PBEsol gives a 2D sheet of HfSn$_{3}$S$_{8}$ (under an in-plane biaxial strain of +1%) an electron affinity of 5.92 eV.
rev-vdW-DF2 gives trigonal PbZnSSe in P3m1 (under uniaxial strain of +3% in the [0001] direction) a mean transverse strain of -0.112 %.
MEAM (force field) gives rhombohedral CSi$_{7}$ in R3 (under uniaxial strain of -0.5% in the [11$\bar{2}$0] direction) a volume of 15.7 Å³/atom.
PBE gives tetragonal ZrSnS$_{4}$ in P$\bar{4}$m2 an elastic constant C11 of 84.27 GPa, an elastic constant C12 of 109.5 GPa, an elastic constant C13 of 38.68 GPa, an elastic constant C33 of 78.36 GPa and an elastic constant C44 of -31.33 GPa.
PBEsol gives cubic Mn$_{4}$P in Pm$\bar{3}$m (remark: not the ground state; doubtful: it includes the strain energy of another functional's geometry) a formation energy of 0.57 eV/atom.
r2SCAN gives orthorhombic PdPtSn$_{8}$ in C222 (under uniaxial strain of -1.5% in the [100] direction) a calculated band gap of 0.00 eV.
PBEsol gives orthorhombic WSb$_{2}$ in Pnnm a density of states within about 0.2 eV of the Fermi level of 0.797 states/eV per atom.
rVV10 predicts that orthorhombic CoNiSn$_{2}$ in Pmm2 has a net magnetic moment of 0.10 μB/atom.
rev-vdW-DF2 predicts that L12 LuAl$_{3}$ has a density of states within about 0.2 eV of the Fermi level of 0.331 states/eV per atom, a shear modulus (Hill average) of 64.65 GPa, a Young's modulus (Hill average) of 153.0 GPa, an elastic constant C11 of 165.8 GPa, an elastic constant C12 of 38.03 GPa and an elastic constant C44 of 65.16 GPa.
MACE-MPA-0 (machine-learned potential) predicts that rhombohedral LaInSeTe in R3m has a bulk modulus of 32 GPa.
PBE+D3(BJ) predicts that orthorhombic ordered W$_{0.75}$Mo$_{0.25}$S$_{2}$ in Pmm2 (-1.5% (010) biaxial strain) has a hole mass (harmonic mean over directions) of 0.725 m_e, an energy relative to the unstrained cell of 7.772 meV/atom and a mean in-plane stress, positive in tension of -4.728 GPa.
LDA predicts that Ge2ScGaS5 in P3m1 (remark: doubtful: it includes the strain energy of another functional's geometry) has a formation energy of -0.88 eV/atom.
PET-MAD-S 1.6 (machine-learned potential) gives cubic Cu$_{2}$AuBi in F$\bar{4}$3m an elastic constant C11 of 84.74 GPa, an elastic constant C12 of 105.0 GPa and an elastic constant C44 of -73.75 GPa.
WC predicts that V<sub>2</sub>AgLaO<sub>6</sub> in P4/mmm has a density of states within about 0.2 eV of the Fermi level of 0.326 states/eV per atom, a spin polarisation near the Fermi level of 37.74 % and a largest spin moment on one atom of 0.678 μB.
PBE gives tetragonal sodium lanthanum titanate (NaLaTi$_{2}$O$_{6}$) in P4/mmm (remark: doubtful) a hole mass (harmonic mean over directions) of 1.211 m_e.
PBEsol gives rhombohedral Zn$_{3}$InGaO$_{6}$ in R3m (under uniaxial strain of +3.6% in the [1$\bar{1}$00] direction, other dimensions fixed) a mean electron effective mass of 0.17 m_e. Measurements on unstrained Zn3InGaO6 (R-3m) find an electron mass of 0.2 m_e (Seebeck coefficient against carrier density).
PBEsol gives cubic boron monoarsenide (BAs) in F$\bar{4}$3m (lattice fixed to that of BP) a mean electron effective mass of 0.28 m_e.
PBEsol gives HfZr in P-6m2 (-3% biaxial strain in the (0001) plane) a density of states within about 0.2 eV of the Fermi level of 1.028 states/eV per atom, a mean Fermi velocity of 3.169 10⁵ m/s, an energy relative to the unstrained cell of 23.29 meV/atom and a mean in-plane stress, positive in tension of -5.618 GPa.
LAK gives rock-salt CsF in Fm-3m a hole mass (harmonic mean over directions) of 1.933 m_e.
r2SCAN+rVV10 predicts that trigonal ordered WSe$_{1.5}$Te$_{0.5}$ in P3m1 (+2% (0001) biaxial strain) has a calculated smallest direct gap of 0.948 eV.
PET-MAD-S 1.6 (machine-learned potential) predicts that Ba2InVO6 in P4/mmm (remark: without LO-TO splitting) has a highest zone-center phonon frequency of 729 cm-1.
r2SCAN+D3(BJ) gives sphalerite-type cadmium(II) telluride a calculated smallest direct gap of 1.234 eV. As measured, it has a band gap of 1.5 eV (sphalerite, at Γ).
rev-vdW-DF2 predicts that monoclinic ordered Sn$_{0.5}$Ge$_{0.5}$S$_{0.5}$Se$_{0.5}$ in Pm ([010]–[100] shear strain: +1.5%) has an energy relative to the unstrained cell of 0.666 meV/atom and a shear stress of 0.594 GPa.
PBEsol predicts that monoclinic ordered Sc$_{0.4}$In$_{0.4}$Al$_{0.2}$N in C2/m (under uniaxial strain of -0.75% in the [010] direction) has a mean electron effective mass of 0.50 m_e.
PBEsol predicts that Fe2Pd4GeSi in P4/mmm (remark: not the ground state) has a net magnetic moment of 0.73 μB/atom.
vdW-DF-C09 gives hexagonal yttrium(III) chloride (YCl$_{3}$) in P6$_{3}$/m a mean electron effective mass of 1.30 m_e.
PBE predicts that wurtzite zinc(II) selenide in P6$_{3}$mc (-2% (0001) biaxial strain) has a strain normal to the (0001) plane of 1.146 %.
PET-OMat-S (machine-learned potential) predicts that hexagonal Ag$_{3}$Y$_{2}$In$_{3}$ in P$\bar{6}$m2 has a volume of 25.6 Å³/atom.
HSEsol gives a 2D sheet of ordered W$_{0.25}$Mo$_{0.75}$O$_{3}$ (uniaxial strain ε$_{yy}$ = +0.5%, y in-plane and ⊥ shortest lattice vector) a calculated smallest direct gap of 1.911 eV.
PET-OMAD-S (machine-learned potential) predicts that BAlAsSb in R3m has a bulk modulus of 53 GPa.
PBEsol gives monoclinic Ta$_{3}$W$_{2}$C$_{5}$ in C2/m a lattice constant a of 10.34 Å, a lattice constant b of 3.109 Å, a lattice constant c of 7.619 Å, a density of 15.10 g/cm³, a mean distance to the nearest neighbour of 2.177 Å and a β of the conventional cell of 119.4 °.
PBEsol predicts that orthorhombic ordered Zr$_{0.5}$Hf$_{0.25}$Ti$_{0.25}$O$_{2}$ in Immm (+1.6% (001) biaxial strain) has a volume of 12.4 Å³/atom.